First-principles data

Within optB88-vdW, NaGeBiTe<sub>3</sub> [No. 156] (remark: doubtful: it includes the strain energy of another functional's geometry) is found to have a heat of formation of -0.39 eV atom⁻¹.

HgV [No. 221] was studied in vdW-DF-cx (remark: not the ground state), where its net magnetization equals 1.08 μB per atom.

Within GGA-PBEsol, NiPt<sub>6</sub>Co<sub>2</sub>Fe<sub>3</sub> [No. 38] is found to have a net magnetization of 1.27 μB per atom.

Within HSE, AuCo<sub>4</sub>Ta [No. 216] (spins alternating (001) planes) is found to have a calculated energy band gap of 0.00 eV.

CrNiSb<sub>2</sub> [No. 194] was studied in GGA-PBEsol (remark: not the ground state), where its transverse sound velocity v<sub>t</sub> of the polycrystalline aggregate equals 2.326 km/s and its elastic Debye temperature θ<sub>D</sub> equals 293.8 K.

Measurements on NiWO4 (P2/c) find an ordered moment of 2.25 μB (for Ni, by neutron diffraction, on a single crystal). Within GGA-PBEsol, NiWO4 [P2/c] (+3% uniaxial strain along [010]) is found to have a direction-averaged hole mass m<sub>h</sub> (harmonic mean) of 1.042 m_0, a maximum site-projected spin moment of 1.515 μB, a strain energy of 5.028 meV per atom and a uniaxial tensile stress (negative in compression) of 5.322 GPa.

SnRhTiLi [No. 216] was studied in GGA-PBEsol, where its atomic volume equals 15.0 Å³/atom.

Within DFT-LDA, CCl3F3Ge [C2/m] (remark: doubtful) is found to have an average electron effective mass of 3.07 m_0.

Within r²SCAN+rVV10, Ta<sub>2</sub>Sn<sub>3</sub>SSe<sub>9</sub> [No. 156] is found to have a DOS near E<sub>F</sub> (about ±0.4 eV) of 0.275 states/eV per atom.

Al<sub>4</sub>Co<sub>5</sub>Ti<sub>3</sub> [No. 25] was studied in AM05 (remark: doubtful: it includes the strain energy of another functional's geometry), where its heat of formation equals -0.43 eV atom⁻¹.

Fe4Co [C2/m] was studied in r²SCAN, where its net magnetization equals 2.44 μB per atom.

Within MS-PBEl, SnAg<sub>4</sub> [No. 12] (remark: doubtful) is found to have a DOS near E<sub>F</sub> (about ±0.2 eV) of 0.249 states/eV per atom.

Within WC, Zn<sub>6</sub>NbHf [No. 123] is found to have a DOS near E<sub>F</sub> (about ±0.2 eV) of 0.500 states/eV per atom.

Within r²SCAN, SrCaIrPtSn4 [Amm2] (+1% biaxial strain in the (001) plane) is found to have a unit-cell edge length a of 7.722 Å, a cell parameter along the b axis of 4.416 Å, a c-axis length of 11.21 Å, a crystal density of 8.602 g/cc, a mean nearest-neighbour distance of 2.851 Å and a minimum first-shell distance around Sr of 3.115 Å.

Within HSE, Al<sub>6</sub>GaSb<sub>4</sub>As<sub>3</sub> [No. 160] is found to have a unit-cell edge length a of 4.212 Å, a c-axis length of 72.27 Å, a crystal density of 4.232 g/cc, a mean nearest-neighbour distance of 2.540 Å, a minimum first-shell distance around As of 2.465 Å and a longest As bond length in the first coordination shell of 2.541 Å.

NiCo<sub>2</sub>Ir<sub>12</sub> [No. 87] (+0.8% biaxial strain in the (001) plane) was studied in r²SCAN (remark: doubtful), where its strain energy equals 2.894 meV per atom and its mean in-plane stress (negative in compression) equals 4.284 GPa.

Within r²SCAN+D3(BJ), CdI2-type SiS2 [P-3m1] (+2.25% shear strain between [0001] and [11-20]) (remark: doubtful) is found to have an average electron effective mass of 0.38 m_0.

Within PET-OMat-S (machine-learned potential), SnHf<sub>5</sub>Si<sub>2</sub> [No. 140] is found to have a G<sub>Hill</sub> of 62.86 GPa, a Hill-averaged Young's modulus of 161.3 GPa, an elastic stiffness constant C<sub>11</sub> of 224.1 GPa, an elastic stiffness constant C<sub>12</sub> of 61.87 GPa, an elastic stiffness constant C<sub>13</sub> of 94.96 GPa and an elastic stiffness constant C<sub>33</sub> of 166.8 GPa.

Cu<sub>3</sub>Pt<sub>2</sub>Co [No. 47] (+0.5% biaxial strain in the (001) plane) was studied in DFT-LDA (remark: doubtful), where its magnetocrystalline anisotropy K per atom (K > 0 for an easy axis) equals 0.056 meV per atom and its MCA energy density (+ easy axis, − easy plane) equals 0.729 MJ/m³.

Within GGA-PBEsol, CoFe<sub>3</sub>V<sub>2</sub> [No. 194] is found to have an atomic volume of 11.1 Å³/atom.

Within PET-OMat-S+D3(BJ) (machine-learned potential), Cu3NbSe3Te [R3m] (remark: without LO-TO splitting) is found to have an ω<sub>max</sub>(Γ) of 307 1/cm.

NbTiPbBaO<sub>6</sub> [No. 139] (at 1.5 GPa) was studied in PET-OMat-S (machine-learned potential), where its atomic volume equals 13.4 Å³/atom.

Mo<sub>2</sub>Na<sub>8</sub>N<sub>4</sub>SO<sub>3</sub> [No. 1] (at 2.5 GPa) was studied in GGA-PBEsol (remark: doubtful), where its direction-averaged hole mass m<sub>h</sub> (harmonic mean) equals 5.240 m_0.

Within PET-OMAD-S (machine-learned potential), AgGe [P6/mmm] is found to have an atomic volume of 20.0 Å³/atom.

Within r²SCAN, SnCo<sub>2</sub>Fe [No. 123] (-0.8% biaxial strain in the (001) plane) is found to have an atomic volume of 13.3 Å³/atom.

Within rev-vdW-DF2, PS3F [Pc] is found to have an average electron effective mass of 1.42 m_0.

GeAsSe [No. 52] (+2.25% biaxial strain in the (001) plane) was studied in rev-vdW-DF2, where its average electron effective mass equals 0.28 m_0.

MoCr4Al [F-43m] was studied in PBEsol+DMFT, where its largest persistent d-electron local moment in the paramagnet equals 0.104 μB, its maximum short-time (τ = 0) d-shell moment equals 1.936 μB and its m*/m<sub>band</sub> equals 1.224.

Within GGA-PBEsol, RhCo<sub>3</sub>Ru [No. 160] is found to have a DOS near E<sub>F</sub> (about ±0.2 eV) of 1.207 states/eV per atom, a spin polarisation of the electronic states near the Fermi level of -30.61 % and a maximum site-projected spin moment of 1.674 μB.

Within GGA-PBEsol, V<sub>2</sub>WC [No. 63] (on the lattice of NbV2C) is found to have a calculated energy band gap of 0.00 eV.

Within HSE, ZnAg<sub>2</sub>SiS<sub>2</sub>Te<sub>2</sub> [No. 42] is found to have an atomic volume of 25.4 Å³/atom.

Within vdW-DF3-opt2, SnNi<sub>6</sub>Ca<sub>2</sub>C [No. 166] (+2.4% biaxial strain in the (0001) plane) is found to have a calculated energy band gap of 0.00 eV.